1. trigonal La3As2Bi (space group P-3m1, #164): optB88-vdW cell volume per atom 32 A^3/atom
2. rhombohedral LiThNS (space group R-3m, #166): PET-MAD-S 1.6 (machine-learned potential) cell volume per atom 18 A^3/atom
3. rhombohedral BaPdZnGa (space group R3m, #160): SCAN+rVV10 cell volume per atom 24 A^3/atom
4. rhombohedral ordered Bi2S0.5Se1.5Te (space group R3m, #160): rVV10 cell volume per atom 31 A^3/atom
5. tetragonal NbTi2InB (space group P4/mmm, #123): DFT-r2SCAN cell volume per atom 16 A^3/atom
6. CsTlBr2 (space group R-3m): r2SCAN+rVV10+SOC cell volume per atom 41 A^3/atom
7. cubic TaIrCu4 (space group F-43m, #216): DFT (LDA) cell volume per atom 12 A^3/atom
8. hexagonal strontium diiodide (SrI2) (space group P-62m, #189): DFT-PBEsol cell volume per atom 36 A^3/atom; vs expt.: SrI2 (Pbca): volume = 41.45 Å³/atom (diffraction)
9. Zr6N2O (space group P-31m): r2SCAN+rVV10 cell volume per atom 16 A^3/atom
10. trigonal Pt9Al2In (space group P-3m1, #164): DFT-r2SCAN cell volume per atom 15 A^3/atom
11. luzonite-type In0.25Ga0.75N: GFN1-xTB (tight binding) cell volume per atom 14 A^3/atom
12. cubic Y3GaO (space group Pm-3m, #221): HISS cell volume per atom 21 A^3/atom
13. rhombohedral Ir2CuAl4 (space group R-3m, #166): r2SCAN+rVV10+SOC cell volume per atom 15 A^3/atom
14. orthorhombic titanium orthosilicate (TiSiO4) (space group Cmmm, #65): rigid-ion Morse (force field) cell volume per atom 9 A^3/atom
15. tetragonal ordered Mg0.5Zn0.5Te (space group P-4m2, #115), +1.5% biaxial strain parallel to (100): DFT-r2SCAN cell volume per atom 32 A^3/atom
16. PtCl3I (space group C2/m), -2.4% biaxial strain in the (001) plane: r2SCAN+D3(BJ) cell volume per atom 25 A^3/atom
17. tetragonal TiZn (space group P4/mmm, #123): DFT-PBEsol cell volume per atom 15 A^3/atom
18. orthorhombic Ni2PdS4 (space group Cmmm, #65), under an applied pressure of 12 GPa: MS1 cell volume per atom 14 A^3/atom
19. monoclinic MgV2Te4 (space group C2/m, #12): HISS cell volume per atom 27 A^3/atom
20. In2S (space group Cmcm): PET-OMat-S (machine-learned potential) cell volume per atom 26 A^3/atom
21. orthorhombic Ca2SbF (space group Pmmn, #59): DFT-r2SCAN cell volume per atom 25 A^3/atom
22. rhombohedral B2NSb (space group R3m, #160): DFT-HSE06 cell volume per atom 12 A^3/atom
23. Zn2HgAsI3 (space group Pm), +1.6% biaxial strain in the (010) plane: DFT-r2SCAN cell volume per atom 36 A^3/atom
24. cubic RbTaF3 (space group Pm-3m, #221), -0.75% biaxial strain parallel to (001): DFT-HSE06 cell volume per atom 16 A^3/atom
25. tetragonal SrTiSb (space group I4/mmm, #139), -0.5% biaxial strain parallel to (110): DFT-PBEsol cell volume per atom 27 A^3/atom
26. monoclinic TaNbSi3As (space group Cm, #8): DFT-r2SCAN cell volume per atom 17 A^3/atom
27. tetragonal AgAlSnS4 (space group I-4, #82): DFT (LDA) cell volume per atom 22 A^3/atom
28. orthorhombic K2GeClBr3 (space group Immm, #71): DFT-r2SCAN cell volume per atom 33 A^3/atom
29. tetragonal Ca2La2Rh (space group P4/mmm, #123): DFT-PBEsol cell volume per atom 35 A^3/atom
30. gray elemental selenium: r2SCAN+rVV10 (remark: doubtful: it relaxed to a cell whose proportions differ from the given one's by over 8%) cell volume per atom 27 A^3/atom; vs expt.: volume = 27.26 Å³/atom (diffraction)
31. cubic TiV2Ru (space group F-43m, #216), under an applied pressure of 6 GPa: AM05 cell volume per atom 13 A^3/atom
32. Fr2MoOBr5 (space group I4mm): HISS cell volume per atom 36 A^3/atom